Simulation summary

6H-carborundum, (11-20)-plane biaxial strain: +2.4%, cell clamped out of plane by PBEsol → average nearest-neighbor distance 1.907 Å, minimum distance from Si to its nearest neighbors 1.906 Å, maximum distance from Si to its first-shell neighbors 1.935 Å
WZ indium monoarsenide by r²SCAN (remark: doubtful: the gap is so narrow that the bands may be crossed or inverted) → theoretical Eg (direct) 0.142 eV [measured: InAs (wurtzite, P63mc): band gap 0.48 eV (nanostructure, 10 K, polarized photocurrent spectroscopy)]
Y2InGaO6 [P-6m2], -2% uniaxial strain along [1-100] by PBEsol → directionally averaged hole effective mass (harmonic mean) 1.188 m₀, energy difference ΔE with respect to the unstrained lattice 2.656 meV/atom, longitudinal stress in uniaxial tension (+) or compression (−) -3.087 GPa
MgNiZn [Imma], -0.75% uniaxial strain parallel to [100] by PBEsol → maximum distance from Zn to its first-shell neighbors 2.445 Å, mean lateral strain ε_lat 0.195 %
Ba2PbTiO6 [Fm-3m] by PBEsol → static dielectric constant ε0 44.6
CoCl2 (cobaltous chloride), 2D sheet by HSEsol → theoretical bandgap 3.67 eV
ZrTe2O8 [P-3m1] by PBE+D3(BJ) → min. optical phonon freq. at Γ (imag. as negative) -45.57 cm⁻¹
CsAg2SbTe4 [I-42m] by LDA (remark: doubtful) → D(E) averaged from about 0.2 eV below to about 0.2 eV above EF 0.149 states/eV per atom
Ta (elemental tantalum) [Fm-3m] by LDA → cell volume per atom 17.7 A^3/atom [measured: Ta (P-421m): volume 18.34 Å³/atom (diffraction)]
CaZrO2Se [P4/mmm] by PBEsol → me* 0.43 m₀
HInO2 [Pa-3], started as Pa-3 by PBE (remark: doubtful: it includes the strain energy of another functional's geometry) → ΔHf -1.34 eV atom⁻¹
CdZnTe2 [Pmm2], +0.5% biaxial strain in the (001) plane by PET-MAD-S 1.6 (machine-learned potential) → cell volume per atom 31.9 A^3/atom